First-principles data

We ran Boltzmann equation in r²SCAN on Be4GaO4N (Imm2) (temperature: 300, grain: 20) and found that its r2SCAN BTE lattice thermal conductivity at 300 K, averaged over x, y and z is 59.04 W/m·K, its κ_lat along the lowest-conductivity axis (T = 300 K, BTE, r²SCAN) is 18.56 W/m·K, its lattice thermal conductivity anisotropy ratio κ_max/κ_min at 300 K (BTE, r2SCAN) is 4.77, its average phonon linewidth-to-frequency ratio at 300 K from the Boltzmann transport equation with r2SCAN is 0.55 %, its fraction of the phonon thermal conductivity carried by interband tunneling at 300 K (r2SCAN BTE) is 0.50 % and its r²SCAN κ_l,avg at T = 300 K and grain size d = 20 nm is 18.8 W/m·K.
When HfSiO4 (I41/amd) is measured, the thermal conductivity is 11 W/(m K) (polycrystal, 295 K). When zircon-type HfSiO4 (temperature: 300) is calculated with Boltzmann equation in r²SCAN, the r2SCAN BTE lattice thermal conductivity at 300 K, averaged over x, y and z is 20.31 W/m·K, the κ_lat along the lowest-conductivity axis (T = 300 K, BTE, r²SCAN) is 19.36 W/m·K, the lattice thermal conductivity anisotropy ratio κ_max/κ_min at 300 K (BTE, r2SCAN) is 1.15, the average phonon linewidth-to-frequency ratio at 300 K from the Boltzmann transport equation with r2SCAN is 1.00 % and the fraction of the phonon thermal conductivity carried by interband tunneling at 300 K (r2SCAN BTE) is 1.59 %.
We ran Boltzmann equation in r²SCAN on Rb2Ba3Ta2W2O15 (P-3m1) (temperature: 300) and found that its r2SCAN BTE lattice thermal conductivity at 300 K, averaged over x, y and z is 2.32 W/m·K, its minimum over directions of the r2SCAN lattice thermal conductivity (LTC) at 300 K is 0.92 W/m·K, its r2SCAN anisotropy ratio (max/min) of the lattice thermal conductivity κ_L at 300 K is 3.3, its r2SCAN average phonon linewidth-to-frequency ratio at 300 K is 2.3 % and its fraction of the phonon thermal conductivity carried by interband tunneling at 300 K (r2SCAN BTE) is 16.52 %.
We ran Boltzmann equation in r²SCAN+rVV10 on NaAlSb4 (Pnma) (temperature: 300) and found that its r2SCAN BTE lattice thermal conductivity at 300 K, averaged over x, y and z is 0.86 W/m·K, its κ_lat along the lowest-conductivity axis (T = 300 K, BTE, r²SCAN) is 0.47 W/m·K, its lattice thermal conductivity anisotropy ratio κ_max/κ_min at 300 K (BTE, r2SCAN) is 3.41, its average phonon linewidth-to-frequency ratio at 300 K from the Boltzmann transport equation with r2SCAN is 3.70 % and its fraction of the phonon thermal conductivity carried by interband tunneling at 300 K (r2SCAN BTE) is 13.07 %.
We ran Boltzmann equation in r²SCAN on CdMn3SeS3 (P3m1) (temperature: 300) (remark: without scattering by spins) and found that its r2SCAN BTE lattice thermal conductivity at 300 K, averaged over x, y and z is 4.98 W/m·K, its minimum over directions of the r2SCAN lattice thermal conductivity (LTC) at 300 K is 2.54 W/m·K and its r2SCAN anisotropy ratio (max/min) of the lattice thermal conductivity κ_L at 300 K is 2.4.
We ran Boltzmann equation in r²SCAN+rVV10 on IrSiSe (P2_1/c) (temperature: 300, grain: 20) and found that its r2SCAN BTE lattice thermal conductivity at 300 K, averaged over x, y and z is 27.16 W/m·K, its κ_lat along the lowest-conductivity axis (T = 300 K, BTE, r²SCAN) is 23.85 W/m·K, its lattice thermal conductivity anisotropy ratio κ_max/κ_min at 300 K (BTE, r2SCAN) is 1.26, its average phonon linewidth-to-frequency ratio at 300 K from the Boltzmann transport equation with r2SCAN is 0.38 %, its fraction of the phonon thermal conductivity carried by interband tunneling at 300 K (r2SCAN BTE) is 0.29 % and its average lattice thermal conductivity at 300 K for a grain size of 20 nm (r2SCAN+rVV10) is 4.58 W/m·K.
When IrPTe (P213) (temperature: 300) is calculated with Boltzmann equation in r²SCAN, the r2SCAN BTE lattice thermal conductivity at 300 K, averaged over x, y and z is 36.32 W/m·K, the κ_lat along the lowest-conductivity axis (T = 300 K, BTE, r²SCAN) is 36.32 W/m·K, the lattice thermal conductivity anisotropy ratio κ_max/κ_min at 300 K (BTE, r2SCAN) is 1.00, the r2SCAN average phonon linewidth-to-frequency ratio at 300 K is 0.2 % and the fraction of the phonon thermal conductivity carried by interband tunneling at 300 K (r2SCAN BTE) is 0.20 %.
When ZnMoO4 (P-1) (temperature: 300) is calculated with Boltzmann equation in r²SCAN, the r2SCAN BTE lattice thermal conductivity at 300 K, averaged over x, y and z is 1.28 W/m·K, the κ_lat along the lowest-conductivity axis (T = 300 K, BTE, r²SCAN) is 1.18 W/m·K, the lattice thermal conductivity anisotropy ratio κ_max/κ_min at 300 K (BTE, r2SCAN) is 1.16, the r2SCAN average phonon linewidth-to-frequency ratio at 300 K is 5.6 % and the relative coherence contribution to the lattice thermal conductivity at 300 K (r2SCAN) is 41 %.
Experiment gives Sb2Te3 (tetradymite, R-3m) a thermal conductivity of 2.4 W/(m K) (300 K). We ran Boltzmann equation in r²SCAN+rVV10 on Sb2Te3 (Pnma) (temperature: 300) and found that its r2SCAN BTE lattice thermal conductivity at 300 K, averaged over x, y and z is 0.90 W/m·K, its average phonon linewidth-to-frequency ratio at 300 K from the Boltzmann transport equation with r2SCAN is 3.09 % and its fraction of the phonon thermal conductivity carried by interband tunneling at 300 K (r2SCAN BTE) is 14.45 %.
We ran Boltzmann equation in r²SCAN on behierite (TaBO4) (temperature: 300) and found that its r2SCAN BTE lattice thermal conductivity at 300 K, averaged over x, y and z is 46.14 W/m·K, its κ_lat along the lowest-conductivity axis (T = 300 K, BTE, r²SCAN) is 43.19 W/m·K, its lattice thermal conductivity anisotropy ratio κ_max/κ_min at 300 K (BTE, r2SCAN) is 1.20, its average phonon linewidth-to-frequency ratio at 300 K from the Boltzmann transport equation with r2SCAN is 0.65 % and its fraction of the phonon thermal conductivity carried by interband tunneling at 300 K (r2SCAN BTE) is 0.98 %.
We ran Boltzmann equation in r²SCAN on InSbSiO6 (P312) (temperature: 300) and found that its r2SCAN BTE lattice thermal conductivity at 300 K, averaged over x, y and z is 16.63 W/m·K, its minimum over directions of the r2SCAN lattice thermal conductivity (LTC) at 300 K is 15.8 W/m·K, its lattice thermal conductivity anisotropy ratio κ_max/κ_min at 300 K (BTE, r2SCAN) is 1.08, its average phonon linewidth-to-frequency ratio at 300 K from the Boltzmann transport equation with r2SCAN is 0.79 % and its fraction of the phonon thermal conductivity carried by interband tunneling at 300 K (r2SCAN BTE) is 0.91 %.
We ran Boltzmann equation in r²SCAN on Rh2O3(II) (temperature: 300, grain: 20) and found that its r2SCAN BTE lattice thermal conductivity at 300 K, averaged over x, y and z is 48.11 W/m·K, its κ_lat along the lowest-conductivity axis (T = 300 K, BTE, r²SCAN) is 43.62 W/m·K, its lattice thermal conductivity anisotropy ratio κ_max/κ_min at 300 K (BTE, r2SCAN) is 1.17, its average phonon linewidth-to-frequency ratio at 300 K from the Boltzmann transport equation with r2SCAN is 0.39 %, its fraction of the phonon thermal conductivity carried by interband tunneling at 300 K (r2SCAN BTE) is 0.55 % and its r²SCAN κ_l,avg at T = 300 K and grain size d = 20 nm is 9.5 W/m·K.